Formula; Space group; Case; Functional; Remark; Result; measured
C; Fd-3m; +0.8% uniaxial strain along [001]; RPBE; -; calculated band gap 4.0 eV; unstrained C (diamond, Fd-3m): band gap = 5.4 eV (0 K)
BN; F-43m; -2% (110) biaxial strain; DFT-PBEsol; without LO-TO splitting; highest zone-center phonon 1122 cm⁻¹; unstrained BN (F-43m): highest zone-centre phonon = 1054 cm⁻¹
fluorite-type HgF2; -; -; TPSS; -; hole mass (harmonic mean over directions) 2.522 m_e; -
MoTaCN; P3m1; -; DFT-r2SCAN; doubtful; mean Fermi velocity 3.605 10⁵ m/s; -
WZrC2; P-6m2; -; PET-OMAD-S (machine-learned potential); without LO-TO splitting; highest zone-center phonon 743 cm⁻¹; -
B1 KH; -; -; GW (G0W0 from PBE); -; calculated band gap 5.9 eV; -
NiMoWNb; F-43m; -; DFT-r2SCAN; -; calculated band gap 0.0 eV; -
vacancy-ordered double perovskite Cs2SnCl6; Fm-3m; -; DFT-r2SCAN; -; volume 32 Å³ per atom; volume = 30.78 Å³/atom (diffraction)
Ru3Ta2Ti; P4/mmm; -; DFT-PBEsol; -; bulk modulus 259 GPa; -
CaC2-I; -; at 20 gigapascals; PET-OMAD-S+D3(BJ) (machine-learned potential); -; volume 12 Å³ per atom; CaC2 (P-1) at ambient pressure: volume = 16.32 Å³/atom (diffraction)
elpasolite YNaCs2Br6; -; -; DFT-PBEsol; -; volume 35 Å³ per atom; volume = 36.12 Å³/atom (diffraction)
ferroelectric TaLiO3; -; -; PET-OMAD-S (machine-learned potential); -; "elastic constant C44 96.62 GPa; Poisson's ratio (Hill average) 0.217; longitudinal speed of sound in a polycrystal 5.749 km/s; transverse speed of sound in a polycrystal 3.457 km/s; elastic Debye temperature 520.0 K"; C44 = 96 GPa, Poisson's ratio = 0.207 (trigonal, 298 K, Hill average of measured adiabatic single-crystal elastic constants), longitudinal speed of sound = 6.19 km/s (acoustic velocity for backward Brillouin scattering), transverse speed of sound = 3.6 km/s, Debye temperature = 452 K (single crystal, diffraction)
NaCl-type NaBr; -; +2% (111) biaxial strain; DFT-PBEsol; -; volume 26 Å³ per atom; unstrained NaBr (Fm-3m): volume = 26.65 Å³/atom (305 K, diffraction)
ZnCaO2; I4_1/amd; -; SevenNet-0 (machine-learned potential); without LO-TO splitting; highest zone-center phonon 475 cm⁻¹; -
spinel In2CdS4; -; -; DFT (LDA); -; electron effective mass 0.10 electron masses; electron mass = 0.18 m_e
zinc-blende ZnS; F-43m; -; HSEsol; -; calculated band gap 3.3 eV; band gap = 3.54 eV (sphalerite, 298 K)
AlGaN2; P4/mmm; -3% axial strain along [001] at fixed cross-section; DFT-r2SCAN; -; "energy relative to the unstrained cell 11.84 meV/atom; uniaxial stress, positive in tension -14.83 GPa"; -
rhombohedral Al4C3; -; at 15 gigapascals; PET-OMAD-S (machine-learned potential); -; volume 11 Å³ per atom; Al4C3 (R-3m) at ambient pressure: volume = 11.42 Å³/atom (diffraction)
PdK2C2; P-3m1; uniaxial strain ε = +1% along [0001]; PET-OMAD-S (machine-learned potential); -; volume 24 Å³ per atom; -
GaAlAg2Te4; I-4; -; PET-OMAD-S (machine-learned potential); -; "shear modulus (Hill average) 16.69 GPa; Young's modulus (Hill average) 44.72 GPa; highest zone-centre vibration of the computed cell 296.3 cm⁻¹; energy of mixing from AgGaTe2 and AgAlTe2 in the I-42d structure 0.721 meV/atom; Poisson's ratio (Hill average) 0.340; longitudinal speed of sound in a polycrystal 3.479 km/s"; -
hexagonal VB2; -; -; DFT-PBE; without LO-TO splitting; highest zone-center phonon 915 cm⁻¹; -
AlBAs2; R3m; -0.75% (0001) biaxial strain; DFT-PBEsol; doubtful: the gap is so narrow that the bands may be inverted; electron effective mass 0.32 electron masses; -
AuIn2; Fm-3m; -; DFT-PBE; -; "density of states within about 0.2 eV of the Fermi level 0.348 states/eV per atom; mean Fermi velocity 11.69 10⁵ m/s"; -
TiWCo6; P-6m2; -; DFT-PBE; -; formation energy -0.1 eV per atom; -